Pa2GeS (space group R-3m), compare: elements by PBEsol => DFT energy gap at the PBEsol level 0.00 eV
Ga3Se4 (space group P2/c) by r2SCAN+rVV10 => volume per atom 25.4 A^3/atom
HfTi2N4 (space group Cmcm) by r2SCAN => volume per atom 10.3 A^3/atom
CaMn3V4O12 (space group C2/m) by r2SCAN+U => largest site-resolved magnetic moment 3.78 Bohr magnetons, J_s 1.09 T, Fermi-level spin polarization magnitude 100 %, energy of the lowest non-ferromagnetic order relative to the ferromagnetic state 17 meV per magnetic atom
K3InAs2 (space group Ibam) by QSGW with the vertex => quasiparticle band gap from QSGW including vertex corrections 1.69 eV, minimum vertical gap E_g,dir at the vertex-corrected QSGW level 1.69 eV
Hf2Te5 (space group P21/m) by r2SCAN => enthalpy of formation -0.83 eV atom⁻¹
NbAsS5 (space group P-1) by r2SCAN+rVV10 => calculated density 3.44 g cm⁻³, E_hull (compound itself excluded from the hull) 36 meV/atom, cohesive energy (E_coh) 4.18 eV atom⁻¹
Ni4AlSi3 (space group Pm) by r2SCAN => bulk modulus 172 GPa
LaMg3N3 (space group P63/mmc) by r2SCAN+rVV10 => net spin moment 0.00 Bohr magnetons per atom
Cs2MnGaO4(OH)4 (space group I-4) by r2SCAN+rVV10 => calculated density 3.33 g cm⁻³, E_hull (compound itself excluded from the hull) 82 meV/atom, cohesive energy (E_coh) 4.01 eV atom⁻¹
Zn2MoO5 (space group Pnma) by r2SCAN => net spin moment 0.00 Bohr magnetons per atom
ZnBe(SeO4)2 (space group P-4) by r2SCAN => calculated density 3.43 g cm⁻³, E_hull (compound itself excluded from the hull) 26 meV/atom, cohesive energy (E_coh) 3.96 eV atom⁻¹
Ag12PdAu3Te6Cl2 (space group R32) by r2SCAN+rVV10 => enthalpy of formation -0.10 eV atom⁻¹
RhSbTeO6 (space group P21/c) by r2SCAN+rVV10 => net spin moment 0.00 Bohr magnetons per atom
MnInSi (space group P-1) by r2SCAN => volume per atom 17.2 A^3/atom
PbTa4O11 (space group P2/c) by r2SCANh => calculated VBM–CBM gap 4.55 eV [experiment: PbTa4O11 (R3): band gap 3.8 eV (powder)]
BiS2 (space group C2/m) by QSGW => calculated VBM–CBM gap 1.91 eV [experiment: optical gap 1.1 eV (at an unstated temperature, by UV-Vis-NIR spectroscopy)]
AuSbS3 (space group Pbcm) by r2SCAN+rVV10 => calculated density 6.08 g cm⁻³, E_hull (compound itself excluded from the hull) 19 meV/atom, cohesive energy (E_coh) 3.34 eV atom⁻¹
BaZn4O5 (space group P21) by r2SCAN => net spin moment 0.00 Bohr magnetons per atom
PbGeO4 (space group P2/c) by r2SCAN => calculated density 8.42 g cm⁻³, E_hull (compound itself excluded from the hull) 45 meV/atom, cohesive energy (E_coh) 4.37 eV atom⁻¹
Pt3Se2 (space group R32) by r2SCAN+rVV10 => calculated density 13.30 g cm⁻³, E_hull (compound itself excluded from the hull) 251 meV/atom, cohesive energy (E_coh) 4.83 eV atom⁻¹, DOS(E_F) 0.41 per eV per atom
Cu4MnTiO6 (space group Cm) by r2SCAN+U => magnitude of the spin-spiral wave vector q 475 ° per nm, modulation period of the spiral spin structure 8 Å, angle away from parallel or antiparallel alignment for the spiral's nearest rotating spins 41 degrees
KLi3Ti2F12 (space group R-3c) by r2SCAN => net spin moment 0.00 Bohr magnetons per atom
Ge2TaO6 (space group P21/c) by r2SCAN => calculated density 7.02 g cm⁻³, E_hull (compound itself excluded from the hull) 45 meV/atom, cohesive energy (E_coh) 5.86 eV atom⁻¹